monoclinic BaGd2S3 (C2/m) was studied in PBEsol, where its crystal density equals 6.352 g/cm3, its mean nearest-neighbour (NN) spacing equals 2.834 Å, its a-axis length equals 6.976 Å, its b lattice parameter equals 4.015 Å, its lattice parameter c equals 10.23 Å and its cell angle beta (conventional cell) equals 90.06 degrees.
tetragonal Sr2BiI (P4/mmm) (on the lattice of Ca2BiI) was studied in PET-OMat-S (machine-learned potential), where its Hill-averaged shear modulus GH equals 18.32 GPa, its Young's modulus (Voigt–Reuss–Hill average) equals 48.36 GPa, its elastic tensor component C11 equals 60.35 GPa, its elastic tensor component C12 equals 48.07 GPa, its elastic tensor component C13 equals 13.70 GPa and its elastic tensor component C33 equals 137.0 GPa.
Within HSE06, trigonal CV2 (P-3m1) (-2.4% uniaxial strain along [0001]) is found to have an average volume per atom of 10 Å³ per atom. In experiments on unstrained CV2 (Pbcn), the volume is 10.99 Å³/atom (diffraction).
Within PET-OMat-S (machine-learned potential), cubic LiLuNiGe (F-43m) (remark: without LO-TO splitting) is found to have a maximum zone-center phonon frequency (no LO-TO splitting) of 387 cm-1.
Within DD-r2SCANH, wurtzite-derived BeSiN2 is found to have a calculated bandgap energy of 7.4 eV.
orthorhombic CsTlCu2Br4 (I222) was studied in PET-MAD-S 1.6+D3(BJ) (machine-learned potential), where its average volume per atom equals 33 Å³ per atom.
Within HSE06, triclinic Al3SiCP2N (P1) is found to have an energy measured from that of the Pm ordering with an unlike-pair fraction of 62% of 126.1 meV per atom.
Within PBE0, orthorhombic Cs4Ca4AsPSb2 (Aem2) (at 1.5 GPa) is found to have a calculated bandgap energy of 3.0 eV.
Within PBEsol, D03-ordered Fe3Al (-2.4% uniaxial strain along [111]) is found to have a magnetization M of 1.4 Bohr magnetons per atom. Experiment gives unstrained Fe3Al (Fm-3m) a saturation moment per atom of 1.3 μB.
Within r2SCAN, D022 TaPd3 (I4/mmm) is found to have an a-axis length of 3.901 Å, a lattice parameter c of 8.014 Å, a crystal density of 13.62 g/cm3, a mean nearest-neighbour (NN) spacing of 2.759 Å, a shortest Ta nearest-neighbour distance of 2.759 Å and a longest center-to-vertex distance in the Ta coordination polyhedron of 2.796 Å. Experimentally, it has a = 3.89 Å (TiAl3 type (DO22)).
Within PET-OMat-S (machine-learned potential), cubic Nb3Sn is found to have an E_form of -0.2 eV atom⁻¹. In the lab, NbSn0.3333 (alloy, Pm-3n) shows a formation enthalpy of -21.59 kJ/mol (298 K, Knudsen effusion mass spectrometry at high temperature).
Within PBEsol, tetragonal Sc2Rh4GaAl (P4/mmm) is found to have a K0 of 183 GPa.